Computed values

## OsSbAs [P212121]
r²SCAN results
mean atomic volume: 19.3 Å³ per atom

## zinc hydroxyfluoride [Pnma]
r²SCAN results
mean atomic volume: 9.3 Å³ per atom
experimental value: volume 9.38 Å³/atom (diffraction)

## ThNiGe [P63mc]
GGA-PBE results
mean atomic volume: 20.2 Å³ per atom

## AuBi2I [R-3m]
r²SCAN results
mean atomic volume: 32.7 Å³ per atom

## scheelite lutetium niobate
r²SCAN+rVV10 results
mean atomic volume: 11.7 Å³ per atom

## TlYSe4 [P4/nbm]
r²SCAN results
mean atomic volume: 27.1 Å³ per atom

## SrTm4C2O3 [R-3m]
r²SCAN results
mean atomic volume: 14.8 Å³ per atom

## CsSc(SO4)2 [P-3m1]
HSE results
mean atomic volume: 17.5 Å³ per atom

## Mn2Rh4AlSi [R-3m]
r²SCAN results
mean atomic volume: 13.3 Å³ per atom

## B2 ScMg [Pm-3m]
GGA-PBE results
mean atomic volume: 23.3 Å³ per atom

## gallium tantalate [P21212]
r²SCAN results
mean atomic volume: 10.7 Å³ per atom

## Cu2MnTe2 [F-43m]
r²SCAN+rVV10 results
mean atomic volume: 21.4 Å³ per atom